GGA-PBE gives In6P5As (C222) (-1.6% biaxial strain in the (001) plane) a maximum first-shell In–neighbour separation r$_{max}$ of 2.637 Å and a strain perpendicular to the (001) plane of 1.672 %. GGA-PBEsol gives AgFeF4 (Cmmm) (-1% uniaxial strain along [100]) a lattice parameter along the a axis of 7.233 Å, a lattice parameter b of 7.415 Å, a lattice constant c of 3.142 Å, a theoretical density of 4.724 g/cm^3, a mean nearest-neighbour distance of 2.004 Å and a minimum distance from Fe to its nearest neighbors of 1.884 Å. GGA-PBE gives Cu$_{5}$MgS$_{6}$ (Cm, #8) an average Cu-site bond length (4 nearest neighbors) of 2.272 Å. GGA-PBE gives NbFeCaBaO$_{6}$ (F$\bar{4}$3m, #216) a heat of formation of -2.48 eV/atom. GGA-PBE gives HfSnO$_{3}$ (I4/m, #87) a reciprocal of the direction-averaged inverse hole effective mass of 1.049 m₀. PET-OMat-S (machine-learned potential) gives GeSiO$_{4}$ (F$\bar{4}$3m, #216) (remark: without LO-TO splitting) an ω$_{max}$(Γ) of 1129 cm⁻¹. rev-vdW-DF2 predicts that Ge2BiInS5 (P3m1) has a theoretical density of 5.210 g/cm^3, a mean nearest-neighbour distance of 2.672 Å, a lattice parameter along the a axis of 3.886 Å, a lattice constant c of 15.34 Å and an average In-site bond length (6 nearest neighbors) of 2.701 Å. PBEsol+D3(BJ) predicts that w-boron nitride (P6$_{3}$mc, #186) has an average volume per atom of 5.8 A^3/atom. Experiment gives BN (F-43m) a volume of 5.91 Å³/atom (diffraction). GGA-PBE predicts that PbHfO2S (P4/mmm) (at 12 GPa) has a lattice parameter along the a axis of 4.041 Å, a lattice constant c of 4.967 Å, a theoretical density of 9.207 g/cm^3, a mean nearest-neighbour distance of 2.281 Å, a minimum distance from S to its nearest neighbors of 2.483 Å and a maximum first-shell S–neighbour separation r$_{max}$ of 2.858 Å. rev-vdW-DF2 predicts that SnWTe$_{4}$ (P3m1, #156) has a computed VBM–CBM gap of 0.00 eV. HSE06@PBE gives Sn3GeO8 (Cmmm) (-2% uniaxial strain along [001]) a computed min. direct gap of 2.493 eV. MACE-MPA-0 (machine-learned potential) predicts that AlIn$_{2}$N$_{3}$ (I$\bar{4}$m2, #119) has a heat of formation of -0.40 eV/atom. GGA-PBEsol gives α-quartz-type gallium arsenate (+1.6% equibiaxial strain in (10$\bar{1}$0), other strain components zero) an E$_{strain}$ of 1.368 meV/atom and a half-trace of the in-plane stress tensor (compression negative) of 1.350 GPa. GGA-PBEsol gives WTeMo$_{2}$O$_{12}$ (Cm, #8) ((001) biaxial strain, ε = -1.5%) a half-trace of the in-plane stress tensor (compression negative) of -6.474 GPa. GGA-PBEsol gives L10 titanium aluminide a polycrystalline shear wave velocity of 4.246 km/s and an elastic Debye temperature θ$_{D}$ of 559.9 K. rigid-ion Morse (force field) gives TiZrBa$_{2}$O$_{6}$ (P4/mmm, #123) (under uniaxial strain of -1% in the [110] direction) an E$_{strain}$ of 1.082 meV/atom and a uniaxial normal stress (compression negative) of -2.512 GPa. GGA-PBE gives beta-Si3N4 (P63/m) a computed min. direct gap of 4.401 eV. Experiment gives Si3N4 (γ, spinel, Fd-3m) a band gap of 5.05 eV. rVV10 predicts that a two-dimensional crystal of Sn$_{3}$CaO$_{4}$ has a computed min. direct gap of 1.684 eV. SCAN gives iron (Fm$\bar{3}$m, #225) (remark: doubtful) a largest on-site spin moment of 2.555 μ_B. Experiment gives Fe (γ, Fm-3m) an ordered moment of 0.7 μB (for Fe, neutron diffraction). r2SCAN meta-GGA predicts that wurtzite cadmium sulfide has a temperature of fusion (T$_{fus}$) of 1531 K. In experiments on CdS (P63mc), the melting point is 1475 °C (maximum melting point). DFT-LDA predicts that stishovite (silica) has a static dielectric constant κ of 10.1. As measured, SiO2 (phase not stated) has a static permittivity of 3.9. GGA-PBE predicts that GeSi$_{3}$O$_{8}$ (C2/m, #12) (under uniaxial strain of +2% in the [001] direction) has a computed VBM–CBM gap of 3.72 eV. MACE-MPA-0 (machine-learned potential) gives Nb$_{4}$TaZrN$_{6}$ (P3m1, #156) a lowest optical phonon frequency at Γ (imaginary shown as negative) of 65.38 cm⁻¹. GGA-PBE predicts that Sr2HfSnO6 (P4/mmm) has an effective mass of electrons of 0.32 m₀.